Calculated properties

crystal  system  functional  atomic volume [Å^3/atom]  measured
6H-zinc sulfide  -3% biaxial strain in the (0001) plane  Stillinger-Weber (force field)  19  unstrained ZnS (10-layer polytype, P63mc): volume 19.76 Å³/atom (diffraction)